Calculated properties

Sr3MgIn in C2/c / DFT-PBEsol / lattice constant a: 5.777 Å / unit-cell parameter b: 22.07 Å / lattice parameter c: 5.771 Å
Cu2ZnGeTe4 in I-42m / DFT-r2SCAN / lattice constant a: 6.032 Å / lattice parameter c: 11.97 Å; vs lab value: a = 5.999 Å (reported as stannite, Cu/Zn disorder likely, X-ray diffraction)
4H-PbI2 in P63mc, sheet, 4 layers / PBEsol+D3 / electron affinity χ: 3.8 eV
MnAgCuSiS4 in I-4, tetragonal / DFT-r2SCAN / V/N: 20 Å³ per atom
TlAsTe2 in R3m, rhombohedral, (11-20) facet, film thickness 8.3 Å / DFT-PBEsol / calculated smallest direct gap: 0.821 eV
ZnPt3Ca2Si4 in C222, orthorhombic, gallium atom occupying a silicon lattice site (site 1 of 3), 1 in every 12 substituted / DFT-HSE06 / electronic density of states near the Fermi level (within about 0.4 eV): 0.328 states/eV per atom
Be2SrN2 in I4/mcm, tetragonal, (100) facet, film thickness 8.4 Å / HSE12 / calculated smallest direct gap: 2.926 eV
CoZr2Sc in Pnma, orthorhombic, (001) facet, film thickness 8.5 Å / DFT-PBEsol / E_surf: 1.8 J m⁻²
SnSTe in Imma, orthorhombic, neutral tellurium-site vacancy, 36-site supercell / DFT-r2SCAN / electronic density of states near the Fermi level (within about 0.4 eV): 0.223 states/eV per atom
Ag2GeS3 in Cc, monoclinic / HSEsol / calculated smallest direct gap: 1.446 eV / mh* (harmonic average over directions): 0.521 m_0; vs lab value: Ag2GeS3 (Cmc21): smallest direct gap 2.13 eV (powder, UV-vis diffuse reflectance)
AgSrBa2 in Pnma, orthorhombic / DFT (LDA) / electronic density of states near the Fermi level (within about 0.4 eV): 1.209 states/eV per atom
NaAuI4O12 in P1, Si substituting for I (site 2 of 4), 1 in 8 / DFT-r2SCAN / energy of substitution: -4.9 eV
YbGa2Al2 in I4/mmm, neutral Ga vacancy, 25-atom cell / DFT-r2SCAN / mean radial shift ⟨Δr⟩ of the defect's first neighbours (negative if inward): -0.207 Å / maximum host-atom displacement: 0.338 Å
Ag6Ba2As5 in I4/mmm, tetragonal, neutral silver-site vacancy (4-fold site), 26-atom simulation cell, with respect to the elemental phases / DFT-PBEsol / formation energy: 0.2 eV
neodymium(III) bromide (NdBr3) in Cmcm, orthorhombic, 2D sheet, 1-layer slab / r²SCAN+D3(BJ) (remark: doubtful: the reference from which the result counts may be unsound) / cleavage energy: 0.2 J m⁻²
NiZr5Sb3 in P63/mcm, hexagonal, tantalum atom occupying a zirconium lattice site (8-fold site), 1 in every 20 substituted / DFT (LDA) / electronic density of states near the Fermi level (within about 0.4 eV): 0.671 states/eV per atom
Sn2AgLa2 in P4/mbm, tetragonal, (100) facet, film thickness 7.6 Å / DFT-r2SCAN / work function: 2.7 eV
Ge2Bi3SbTe8 in Pm, monoclinic / DFT-HSE06 (remark: doubtful: it includes the strain energy of another functional's geometry) / mixing enthalpy with respect to R-3m GeBi2Te4 and R-3m GeSb2Te4: 0.203 meV atom⁻¹
Cd3BeTe4 in I-42m, tetragonal, (100) facet, film thickness 12.5 Å / DFT-HSE06 / calculated electronic band gap: 1.5 eV
CdSrBaAs2 in Cmc21, orthorhombic, (100) facet, film thickness 4.5 Å / HSEsol / calculated smallest direct gap: 1.399 eV
Ti2Nb2CN3 in P4mm, (110) surface, 4.3 Å film / PET-OMat-S (machine-learned potential) / E_surf: 1.1 J m⁻²
1T-vanadium diselenide, silicon atom occupying a selenium lattice site, 1 in every 18 substituted / HSE06+D3(BJ) (remark: doubtful) / total spin magnetic moment of the cell: 4.979 μB / maximum spin magnetic moment on a single atom: 1.668 μB
In2MgSe2Te2 in C2, monoclinic / PBE0-1/3 / calculated electronic band gap: 3.1 eV
Ga3Zn6Sr2, (10-10)-oriented film, thickness ≈ 13 Å, indices referred to the ordered cell, Tl substituted for the outermost Ga / DFT-HSE06 / electronic density of states near the Fermi level (within about 0.2 eV): 0.285 states/eV per atom